When B3 beryllium sulphide (under 3 GPa pressure) is calculated with GW (G₀W₀@PBE), the theoretical smallest direct gap is 7.264 eV.

When SnSe2 (P-3m1) is measured, the smallest direct gap is 1.62 eV (optical measurement). We ran GW (G₀W₀@PBE) on CdI2-type tin(IV) selenide and found that its theoretical smallest direct gap is 1.244 eV.